Computed values

GeSi3C3Sn (Cm), -0.5% biaxial strain in the (100) plane by GGA-PBE → density of electronic states g(E) within roughly 0.2 eV on either side of the Fermi level 0.124 states/eV per atom, strain energy 0.781 meV per atom, ⟨σ_∥⟩ (tension positive) -1.645 GPa
Ga₂AlPAs₂ (Imm2) by PET-OMat-S+D3(BJ) (machine-learned potential) → Hill shear modulus 41.71 GPa, Young's modulus (Voigt–Reuss–Hill average) 105.2 GPa
ReO3-type WO₃, +3% biaxial strain parallel to (001), zero out-of-plane strain by PBE0@PBE → calculated VBM–CBM gap 2.6 eV; vs experiment: unstrained WO3 (monoclinic, P21/c): band gap = 2.8 eV
Zn8S2Se3Te3 (Pm), -4.5% biaxial strain in the (001) plane by GGA-PBEsol (remark: doubtful: the gap is so narrow that the bands may be crossed or inverted) → calculated direct gap E_g,dir 0.040 eV
RhAl₃ (Pm3̄m) by rev-vdW-DF2 → calculated VBM–CBM gap 0.0 eV
WS₂ (P6₃/mmc), uniaxial [11̄00] strain of -1.5% by GGA-PBE → directionally averaged hole effective mass (harmonic mean) 0.641 m_0; vs experiment: WS2 (single layer, P63/mmc): hole mass = 0.4 m_e (monolayer, film, 110 K, ARPES)
ordered Sr₀.₅Ca₀.₅O (R3̄m) by GGA-PBE → bulk elastic modulus 93 GPa
HfZrV2Si4 (Pmm2), at 2.5 GPa by GGA-PBEsol → density of electronic states g(E) within roughly 0.2 eV on either side of the Fermi level 0.496 states/eV per atom